Within r2SCAN+U, AgMnCl$_4$ (R-3, #148) is found to have a volume per atom of 24.6 Å^3/atom.
Within r2SCAN+rVV10, LiCu$_2$TaTe$_4$ (I-42m, #121) is found to have a formation energy from the elements of -0.42 eV per atom.
Within GGA-PBE, Cs$_2$Hg$_3$Sn$_2$ (I2$_1$3, #199) is found to have a theoretical density of 5.77 g/cm^3, an E$_{compound}$ − E$_{competing}$ phases of 47 meV per atom and a cohesive energy of 1.40 eV per atom.
high-temperature Na$_2$Ti$_3$Cl$_8$ was studied in r2SCAN+U, where its computed band gap E$_g$ equals 2.17 eV.
SrVF$_6$ (Fm-3m, #225) was studied in r2SCAN+U, where its formation energy from the elements equals -3.49 eV per atom.
Co4Ge2P7S3 (P1) was studied in r²SCAN, where its max. atomic moment equals 0.20 μB, its magnetization equals 0.00 T and its magnetic energy difference ΔE = E$_{other}$ − E$_{FM}$ (lowest-energy other order) equals -3 meV per magnetic atom.
K$_4$W$_2$O$_6$S$_2$·3H$_2$O (C2/c, #15) was studied in r2SCAN+rVV10, where its magnetization M equals 0.00 μB per atom.
K$_3$OCl (R-3c, #167) was studied in r²SCAN, where its magnetization M equals 0.00 μB per atom.
rhombohedral BiAlO$_3$ (R3c, #161) (gap: HSE06, wavelength: 589, thickness: 500) was studied in r2SCAN+D4 with independent particles and HSE06's gap, at long wavelengths, where its long-wavelength refractive index (IPA) equals 2.30 and its static birefringence Δn (IPA) equals 0.046.
Within r²SCAN, RbLuInF$_7$ (Cc, #9) is found to have a formation energy from the elements of -3.48 eV per atom.
Pd$_7$Sb (Fm-3m, #225) was studied in r²SCAN, where its volume per atom equals 15.5 Å^3/atom.
In the lab, TlCrS2 (R3m) shows a volume of 19.80 Å³/atom (diffraction). Within HSE, TlCrS$_2$ (R-3m, #166) is found to have a volume per atom of 20.8 Å^3/atom.